Computed values

Experimentally, Si2 U3 (tetragonal, P4/mbm) has a density of 12.2 g/cm³ (theoretical density). At the r²SCAN level, Si2 U3 (space group P4/mbm, tetragonal) (non-spin-polarized) shows a density of 13.03 g/cm³, a cohesive energy of 5.25 eV/atom and a states at Fermi level of 1.917 per eV per atom.

According to r²SCAN+rVV10, P2 Pd1 Rb2 (space group Cmcm, orthorhombic) has a volume of 28.1 Å³/atom.

According to GGA-PBE, LaPtAl4Si2 (space group P4/mmm) has a volume of 18.6 Å³/atom.

According to r²SCAN+U, α-NaCoO2 has a bulk modulus of 159 GPa.

At the r²SCAN level, Cu1 Os4 Zr5 (space group P4/nmm, tetragonal) shows a bulk modulus of 198 GPa.

When LaAuO3 (Pbcm) is measured, the volume is 15.02 Å³/atom (diffraction). At the HSE level, LaAuO3 (space group C2/c) shows a volume of 14.9 Å³/atom.

According to r²SCANh, Sr3Lu4O9 (space group C2/m) has a calculated least direct gap of 4.36 eV, a density of 7.95 g/cm³ and an energy above competing phases of 42 meV/atom.

According to r²SCAN+rVV10, Ba2 Mn2 O1 Sb2 (space group P63/mmc, hexagonal) has a spin polarisation of a current along its best direction of 0.0 %, a largest altermagnetic splitting of 0.00 eV, a mean altermagnetic splitting of 0.000 eV and a lead of the best altermagnetic order over the best other of -43.8 meV per magnetic atom.

According to DD-r²SCANH with spin-orbit coupling, B1 Br1 F3 Rb1 (space group C2/m, monoclinic) has a calculated band gap of 9.23 eV.

According to GGA-PBE, Ag1 F7 Ru1 (space group Imma, orthorhombic) has a largest atomic moment of 1.43 μB, a magnetisation of 0.00 T, a size of the spin polarisation at Fermi level of 0.0 % and a lead of parallel spins over the best other order of -14 meV per magnetic atom.

At the HSE level, RbTaS3 (space group Pnma) shows a calculated band gap of 1.52 eV.

At the r²SCAN level, LiVO(PO4) (space group Cmme) shows a net moment of 0.00 μB/atom.

According to r²SCAN+U, BeMnF4 (space group I41/a) has a density of 3.95 g/cm³ and an energy above competing phases of 21 meV/atom.

At the r²SCAN level, C2 K1 N2 Rh1 (space group Amm2, orthorhombic) shows a volume of 16.7 Å³/atom.

At the r²SCAN level, As2 K1 Ni1 V1 (space group P4/nmm, tetragonal) shows a density of 4.64 g/cm³, a cohesive energy of 3.69 eV/atom and a states at Fermi level of 0.438 per eV per atom.

According to PBE linear response, mean field, Fe4 Hf1 Sc1 (space group F-43m, cubic) (transition: Curie) has a mean-field Curie temperature by linear response of 1165 K.

When K3Bi (P63/mmc) is measured, the volume is 45.17 Å³/atom (diffraction). According to GGA-PBE, hexagonal K3Bi (space group P63/mmc, hexagonal) has a volume of 46.7 Å³/atom.

According to GGA-PBE, Ba1 Pt1 Sn3 (space group I4mm, tetragonal) has a density of 8.23 g/cm³, an energy above competing phases of -94 meV/atom, a cohesive energy of 4.07 eV/atom and a states at Fermi level of 0.36 per eV per atom.

At the r²SCAN level, Fe1 O3 Tl1 (space group Pnma, orthorhombic) shows a calculated band gap of 0.28 eV.

At the r²SCAN level, Ca2Ni2B (space group C2/c) shows a net moment of 0.00 μB/atom.

At the HSE06+D3 level, Ge1 Mg1 Ra1 Te4 (space group I-4, tetragonal) shows a volume of 35.4 Å³/atom.

According to r²SCAN+U, Cr4 Fe3 Nb3 O20 (space group Cmmm, orthorhombic) has a density of 5.12 g/cm³, an energy above competing phases of 65 meV/atom and a states at Fermi level of 0.19 per eV per atom.

At the GGA-PBE level, Ga1 Y1 (space group Cmcm, orthorhombic) shows a density of 5.46 g/cm³, an energy above competing phases of -49 meV/atom, a cohesive energy of 4.08 eV/atom and a states at Fermi level of 0.94 per eV per atom.

At the r²SCAN level, Cl3 Cs2 Rb1 (space group P4/mmm, tetragonal) shows an electronic permittivity by r2SCAN of 2.72.

According to r²SCAN, MnGeP2 chalcopyrite has a calculated band gap of 1.11 eV.

At the HSE level, C1 Cu1 N1 (space group P63mc, hexagonal) shows a calculated least direct gap of 2.59 eV.

At the diffusion Monte Carlo on cohesion (with LDA's fixed nodes, against r²SCAN) level, rock-salt NaF shows a correction by diffusion Monte Carlo to the cohesive energy of 0.05 eV per atom.

When Lu1 O4 Ta1 (phase not stated) is measured, the density is 9.75 g/cm³. At the GGA-PBE level, Lu1 O4 Ta1 (space group P21, monoclinic) shows a density of 9.77 g/cm³ and a cohesive energy of 7.28 eV/atom.

According to r²SCAN, Cu3 Li3 O8 V2 (space group P1, triclinic) has an energy of formation of -1.95 eV/atom.

According to GGA-PBE, I1 La2 Mn1 (space group P-6m2, hexagonal) has a net moment of 0.87 μB/atom.

At the r²SCAN+rVV10 level, Cd1 Mg3 S4 (space group Pmmm, orthorhombic) shows a volume of 18.2 Å³/atom.

At the r²SCAN+rVV10 level, Mg1 Rb2 Se2 (space group Ibam, orthorhombic) shows a net moment of 0.00 μB/atom.